Computed values

## Pt3NiSi4 in Pm, point defect Ge_Si (next to 2 Ni and 4 Pt), on 1 of 16 sublattice sites
r2SCAN results
density of electronic states g(E) within roughly 0.4 eV on either side of the Fermi level: 0.265 states/eV per atom

## TiCoCuAl (110) surface in P4mm, film thickness 7.9 Å
RPBE results
density of electronic states g(E) within roughly 0.2 eV on either side of the Fermi level: 0.753 states/eV per atom

## TiPdSi2 (010) surface in P21/m, film thickness 5.3 Å
PBEsol results
work function Φ: 4.5 eV

## MgZnTe2 in R3m, (11-20) surface, 11.0 Å film
PW91 results
CBM depth below vacuum: 3.5 eV

## rhombohedral Bi2Se3 in R-3m, sheet, 1-layer-thick film
LDA (VWN) results
computed smallest direct gap: 1.218 eV
experiment: Bi2Se3 (tetradymite-type, 6 quintuple layers, R-3m): optical gap 0.5 eV (few layers, film, 6 layers, optical absorption)

## CuPt-ordered InAlP2 (11-20) surface, film thickness 4.0 Å
PET-MAD-S 1.6+D3(BJ) (machine-learned potential) results
surface energy: 0.8 J m-2

## HfTiN2 in P4/mmm, neutral N vacancy (next to 4 Hf and 2 Ti), 32-atom cell
PBEsol results
density of electronic states g(E) within roughly 0.4 eV on either side of the Fermi level: 0.417 states/eV per atom

## Rb2FBr in P4/mbm
PBE results
unit cell dimension a: 8.108 Å
c: 3.937 Å
ρ: 3.462 g cm⁻³
average distance from each atom to its closest neighbor: 2.965 Å
mean interatomic distance between bromine and its 14 nearest neighbouring atoms: 3.780 Å

## In4SbAs3 in P-43m
PBE results
atomic volume: 31 Å³ per atom

## CdO in F-43m, (110) surface, 3.5 Å film
r2SCAN results
remark: doubtful: it includes the strain energy of another functional's geometry
surface energy: 0.9 J m-2
experiment: CdO (Fm-3m): mean surface energy 0.5 J/m² (rough surface enthalpy from heat of dissolution of powder, heat of solution calorimetry)

## SnGeSSe in R3m
PET-OMat-S (machine-learned potential) results
ΔEf: -0.3 eV atom⁻¹

## RuRhCoAl3 in Amm2
r2SCAN results
density of electronic states g(E) within roughly 0.2 eV on either side of the Fermi level: 0.233 states/eV per atom

## Sc2BiO4Br (101) surface in P4/mmm, film thickness 3.6 Å
HSEsol results
computed smallest direct gap: 4.117 eV

## SnGe3 in C2/m
PBE results
density of electronic states g(E) within roughly 0.2 eV on either side of the Fermi level: 0.084 states/eV per atom

## Sn3Si5 in P1
PET-OMAD-S (machine-learned potential) results
atomic volume: 25 Å³ per atom

## ZrTiPt2Te8 in P2/m, Bi substituting for Te (site 2 of 4), 6.25% Bi
rev-vdW-DF2 results
density of electronic states g(E) within roughly 0.4 eV on either side of the Fermi level: 0.479 states/eV per atom

## W2MoN3 (11-20) surface in P-6m2, film thickness 5.7 Å
r2SCAN results
work function Φ: 4.5 eV

## Ir2Cu (101) surface in I4/mcm, film thickness 7.1 Å
PBEsol results
average distance from each atom to its closest neighbor: 2.487 Å
slab thickness between the outermost nuclei: 6.373 Å
smallest interatomic separation: 2.430 Å

## GeSi2 in C2/m, (001) surface, 13.5 Å film, hydrogen-capped
LDA results
E_vac − E_VBM: 4.3 eV

## K2AlBZrO6 in R3m
PBE results
orientationally averaged electronic relative permittivity εr,∞: 3.203
mean long-wavelength refractive index: 1.790
birefringence (ne − no): -0.139

## anatase-type ZrO2 (001) surface, film thickness 10.8 Å
PBE results
surface energy: 1.1 J m-2
experiment: ZrO2 (amorphous): mean surface energy 0.5 J/m² (surface in air, drop solution calorimetry)

## Zn2CdGa2GeO8 in Cm
PBE+D3(BJ) results
average electron effective mass: 0.16 m0

## Sc2ZnS4 in Fd-3m, neutral Sc vacancy, 28-atom cell
PBE results
average outward breathing displacement of the defect's nearest neighbours: 0.098 Å
largest displacement magnitude among host-lattice atoms: 0.197 Å

## MgO, (10-10) film, approx. thickness 14 Å, Cd instead of the outermost Mg
HSE06@PBE results
E_vac − E_VBM: 6.6 eV